Q: What does GW (G0W0@r2SCAN) give for CsTbMgTe$_{3}$ (cesium terbium magnesium telluride) in Cmcm (start: r²SCAN) (remark: 4f levels left out)?
A: The calculated band gap is 3.1 eV.

In experiments on InP (P63mc), the band gap is 1.42 eV (nanostructure, 300 K, photoluminescence).
Q: What does G0W0@r2SCAN give for WZ indium phosphide?
A: The calculated fundamental band gap from G₀W₀ is 1.53 eV.

Q: What does r2SCAN give for a (110)-oriented surface of zinc diarsenide in P2$_{1}$/c?
A: The surface energy per unit area is 0.5 J/m2.

Q: What does r2SCAN give for a (111)-oriented surface of CaIr$_{2}$B$_{2}$ (calcium iridium boride) in Fddd?
A: The work function Φ is 3.5 eV.

Task: estimate the HSE06 (on a learned potential's structures, which DFT didn't relax again where its forces were small, with any size correction from that potential's own relaxations, and in HSE06's lattice) result for MgZn$_{3}$O$_{4}$ (magnesium zinc oxide) in Pmn2$_{1}$ (ion: Cu, by: interstitial, directions: 1) (remark: here with no correction for the supercell's size).
Answer: E$_{m}$ (Cu_i, lowest-barrier path, HSE06) 0.363 eV

Q: What does r2SCAN give for a (105)-oriented surface of α-ThSi2-type lanthanum digermanide?
A: The adsorption energy of intact NH$_{3}$ (r²SCAN) is -0.93 eV.

Q: What does r2SCAN give for interstitial beryllium (Be$_\text{i}$) in NiAs-type titanium monosulfide?
A: The binding energy of a single interstitial Be atom is -1.57 eV, the ΔV$_{rel}$(Be_i) is 5.0 Å3 and the Be-induced change in net cell magnetic moment (one atom added) is 0.00 μB.

Q: What does r2SCAN give for ThB$_{2}$C in R$\bar{3}$m?
A: The shear modulus μ is 131 GPa and the modulus of elasticity is 318 GPa.

Task: estimate the r2SCAN result for the 6H-Ba3CeO9Ru2(11-22) surface (remark: perhaps lowered by a distortion).
Answer: surface energy per unit area 1.1 J/m2

Task: estimate the r2SCAN+rVV10 result for AgCd$_{2}$InSe$_{2}$S$_{2}$ in Cm.
Answer: magnetization M 0.0 μ_B/atom

Task: estimate the r2SCAN+rVV10 result for CsNi$_{2}$Se$_{2}$ (cesium nickel selenide) in I4/mmm.
Answer: formation enthalpy -0.6 eV per atom

Q: What does r2SCAN give for Hf$_{7}$N$_{8}$ (hafnium nitride) in Fm$\bar{3}$m?
A: The magnetization M is 0.0 μ_B/atom.

Task: estimate the r2SCAN+rVV10 result for UZrC$_{2}$ (uranium zirconium carbide) in R$\bar{3}$m.
Answer: volume 14 Å³/atom

Task: estimate the r2SCAN, quasi-harmonic to first order result for dihafnium selenide in P6$_{3}$/mmc.
Answer: α$_{V}$/3 at 300 K (r2SCAN) 7.4 ppm/°C, average linear thermal expansion coefficient from 300 to 1000 K calculated with r2SCAN 7.7 ppm/°C, r2SCAN Grüneisen parameter γ at 300 K 1.41 and r2SCAN thermal pressure coefficient at 300 K 2.70 MPa/K

Task: estimate the r2SCAN result for NbW$_{4}$ intermetallic in R$\bar{3}$m.
Answer: formation enthalpy -0.1 eV per atom

Q: What does r2SCAN give for a neutral oxygen vacancy defect (Vac$_\text{O}$) in indium manganite in P6$_{3}$/mmc (μ_O at the O-rich limit)?
A: The defect formation enthalpy ΔH$_{f}$ is 3.8 eV.